CdZnO2 [P3m1], -1.5% biaxial strain in the (0001) plane | GGA-PBEsol | a: 3.335 Å | unit cell dimension c: 17.12 Å | ρ: 6.339 g/cm³ | average nearest-neighbor distance ⟨dNN⟩: 2.042 Å | distance from cadmium to the closest atom in its first coordination shell: 2.158 Å | distance from cadmium to the furthest atom in its first coordination sphere: 2.193 Å
NbAlB4 (niobium aluminum boride) [Pmmm] | GGA-PBE | E_f: -0.35 eV per atom
ZnSc2O4 [Fd-3m] | SevenNet-l3i5 (machine-learned potential) (remark: without LO-TO splitting) | highest phonon wavenumber at q = 0 (without LO–TO splitting): 582 cm^-1
Sr2ZrSnO6 (strontium zirconium tin oxide) [I4/m], (100) plane strained biaxially by -0.8% | GGA-PBEsol | unit cell dimension c: 8.192 Å | ρ: 5.972 g/cm³ | average nearest-neighbor distance ⟨dNN⟩: 2.159 Å | distance from tin to the closest atom in its first coordination shell: 2.040 Å | distance from tin to the furthest atom in its first coordination sphere: 2.062 Å | lattice strain perpendicular to the (100) planes: 0.642 %
barium hexafluorogermanate [R-3m], (0001) plane strained biaxially by +2.4% | TPSS | V/N: 14.7 A^3/atom [lab value: unstrained BaGeF6 (R-3m): volume 13.63 Å³/atom (diffraction)]
intermetallic AuGa3 [Amm2], (001) plane strained biaxially by +3% | GGA-PBEsol | distance from gallium to the furthest atom in its first coordination sphere: 3.165 Å | lattice strain perpendicular to the (001) planes: -3.295 %
orthorhombic silicon diselenide | r2SCAN+rVV10 | V/N: 27.9 A^3/atom [lab value: volume 28.28 Å³/atom (diffraction)]
rocksalt zinc sulfide [Fm-3m] | GGA-PBEsol | relative energy E_rel (reference: P63mc structure): 269.7 meV/atom
fluorite TiO2 [Fm-3m] | PET-MAD-S 1.6 (machine-learned potential) (remark: without LO-TO splitting) | highest phonon wavenumber at q = 0 (without LO–TO splitting): 589 cm^-1 [lab value: TiO2 (rutile, P42/mnm): highest zone-centre phonon 826 cm⁻¹ (Raman)]
SnSi3O8 [C2], (001) plane strained biaxially by -2.4% | MACE-MPA-0 (machine-learned potential) | half-trace of the in-plane stress tensor (compression negative): -0.809 GPa
SbB7N8 [Cmm2] | GFN1-xTB (tight binding) | electronic density of states near the Fermi level (within about 0.4 eV): 0.194 states/eV per atom
Li2ZrTeO6 [R3], +1.6% biaxial (0001) strain at constant perpendicular cell length | GGA-PBE | static relative permittivity: 26.9
rutile tungsten dioxide | GGA-PBE | ρ: 10.64 g/cm³ | average nearest-neighbor distance ⟨dNN⟩: 1.979 Å | a: 4.992 Å | unit cell dimension c: 2.704 Å | average distance from the W site to its 6 nearest neighbors: 2.031 Å [lab value: WO2 (δ, P21/c): density 10.82 g/cm³ (theoretical (X-ray) density)]
Ga2AlAs3 (gallium aluminum arsenide) [Imm2], (001) plane strained biaxially by +2% | PBE0@PBE | calculated direct band gap: 1.993 eV
CdZnTe2 (cadmium zinc telluride) [P-3m1] | rev-vdW-DF2 | lowest zone-center optical phonon frequency (negative if imaginary): 13.07 cm^-1
thortveitite-type indium germanate, (001) plane strained biaxially by +1.5% | GGA-PBEsol | a: 6.758 Å | unit-cell edge length b: 9.002 Å | unit cell dimension c: 4.895 Å | ρ: 5.570 g/cm³ | average nearest-neighbor distance ⟨dNN⟩: 1.827 Å | distance from germanium to the closest atom in its first coordination shell: 1.737 Å [lab value: In2Ge2O7 (C2/m): a = 6.647, b = 8.773, c = 4.918 Å (300 K, X-ray diffraction, on the paper's own axes)]